DFT results

crystal & symmetry & case & functional & remark & result & observed \\
\hline
orthorhombic Au1 Fr1 S1 & #63 & - & DFT (r2SCAN) & - & lowest Γ-point phonon frequency excluding acoustic modes (imaginary reported as negative) 24.60 cm⁻¹; orientationally averaged electronic relative permittivity ε$_r$,∞ 4.157; long-wavelength refractive index n$_∞$ averaged over polarisation directions 2.039 & - \\
rhombohedral S6 Se1 Zn7 & #160 & - & HSEsol+SOC & - & calculated electronic band gap 2.48 eV & - \\
orthorhombic Au2 Na4 P1 Sb1 & #38 & - & HISS & - & calculated electronic band gap 0.86 eV & - \\
Cs2CaCl2I2 & I4/mmm & - & DFT (LDA) & - & harmonic average of the effective mass of holes over crystal directions 1.164 m_0 & - \\
β′-MoO3 & P21/c & - & PET-OMAD-S (machine-learned potential) & - & volume per atom 13.5 A^3/atom & volume 13.34 Å³/atom (diffraction) \\
beta-Sn & I41/amd & +1% uniaxial strain along [100] & optB88-vdW & - & lowest Γ-point phonon frequency excluding acoustic modes (imaginary reported as negative) 39.96 cm⁻¹ & - \\
rhombohedral Ba1 In1 Pt2 & #166 & - & DFT (LDA) & - & average DOS within approximately ±0.2 eV of the Fermi level 0.424 states/eV per atom; average band velocity magnitude at E$_F$ 5.493 10⁵ m/s & - \\
GaAl4P2N3 & C2 & - & DFT (r2SCAN) & - & calculated direct band gap 2.140 eV & - \\
thortveitite-type In2Ge2O7 & C2/m & +1.5% biaxial strain in the (001) plane & DFT (r2SCAN) & - & volume per atom 13.2 A^3/atom & unstrained In2Ge2O7 (C2/m): volume 12.54 Å³/atom (diffraction) \\
gamma-FeSi$_2$ & - & -0.5% (111) biaxial strain & hybrid DFT (HSE06) & without LO-TO splitting & highest-frequency Γ mode without LO–TO splitting 336 cm⁻¹ & - \\
hexagonal La$_2$O$_3$ & - & +1.8% [1-100]/[0001] shear strain & DFT-PBEsol & without LO-TO splitting & highest-frequency Γ mode without LO–TO splitting 439 cm⁻¹ & unstrained La2O3 (P-3m1): highest zone-centre phonon 408 cm⁻¹ (single crystal, Raman spectroscopy) \\
rhombohedral Au1 Na3 Se2 & #167 & - & DD-r2SCANH & - & calculated direct band gap 4.373 eV & - \\